Computed values

Bi3SbSeTe5 in R3m
functional: HSE06+D3
volume per atom: 32.9 Å^3/atom

ScIn3S6 in R-3, (10-10) plane strained biaxially by -1%
functional: r2SCAN
volume per atom: 21.8 Å^3/atom

PbHfSe3 in Amm2
functional: PET-MAD-S 1.6 (machine-learned potential)
volume per atom: 29.0 Å^3/atom

Ga4Al2N5Sb in Cm
functional: r2SCAN
volume per atom: 13.6 Å^3/atom

Cd4OS3 in Pmn2_1, uniaxial strain ∥ [100]: -3%
functional: HSE06
volume per atom: 22.8 Å^3/atom

NaMoIn2F6 in P4/mmm, P4/mmm ordering, 33% unlike pairs
functional: MACE-MPA-0 (machine-learned potential)
volume per atom: 17.3 Å^3/atom

AsS2 in C2/m
functional: MACE-MPA-0+D3(BJ) (machine-learned potential)
volume per atom: 21.3 Å^3/atom

Rb2SI4 in I4/mmm
functional: MACE-MPA-0+D3(BJ) (machine-learned potential)
volume per atom: 46.3 Å^3/atom

Al3SiCP2N in Pm, Pm ordering, 62% unlike pairs
functional: PBEsol
volume per atom: 14.6 Å^3/atom

USi3 (uranium trisilicide) in Pm-3m, (001) plane strained biaxially by +0.5%
functional: LDA+SOC
volume per atom: 15.7 Å^3/atom
experimental value: unstrained USi3 (Pm-3m): volume 16.44 Å³/atom (diffraction)

Pt2Ge in P6_3/mmc
functional: PBEsol
volume per atom: 15.3 Å^3/atom

Cd2Zn2TeS3 in Cm
functional: MACE-MPA-0 (machine-learned potential)
volume per atom: 25.3 Å^3/atom

Hf11Mo in Immm
functional: PBEsol
volume per atom: 21.0 Å^3/atom

LiAlSiS4 in I-4
functional: MS0
volume per atom: 21.3 Å^3/atom

Mg2Cu in P4/mmm
functional: PET-OMat-S (machine-learned potential)
volume per atom: 20.0 Å^3/atom
experimental value: Mg2Cu (Fddd): volume 18.22 Å³/atom (diffraction)

AgAl2S4 in P-42m, (001) plane strained biaxially by +1.5%
functional: N12
volume per atom: 21.7 Å^3/atom

CuSnSb2 in I-42d
functional: r2SCAN
volume per atom: 29.5 Å^3/atom

TiNiGe in P-62m, pressure: 10 GPa
functional: PBEsol
volume per atom: 12.8 Å^3/atom

CaRu2S5O in Cm, uniaxial strain ∥ [100]: +2%
functional: PBEsol
volume per atom: 16.1 Å^3/atom

Pd5Si2 in C2/c, pressure: 2 GPa
functional: MACE-MPA-0 (machine-learned potential)
volume per atom: 14.8 Å^3/atom

Ta2AuAl in I4/mmm
functional: r2SCAN
volume per atom: 16.8 Å^3/atom

Sc2OS2 in P4/nmm, +3.6% biaxial strain in the (001) plane
functional: TM
volume per atom: 18.0 Å^3/atom

SrCuSe2 in Cmcm, (001) plane strained biaxially by +2.4%
functional: SevenNet-l3i5 (machine-learned potential)
volume per atom: 27.7 Å^3/atom

LaLuO3 in P3m1, +0.75% uniaxial strain along [11-20]
functional: PET-OMAD-S (machine-learned potential)
remark: doubtful: it relaxed to a cell whose proportions differ from the given one's by over 8%
volume per atom: 14.4 Å^3/atom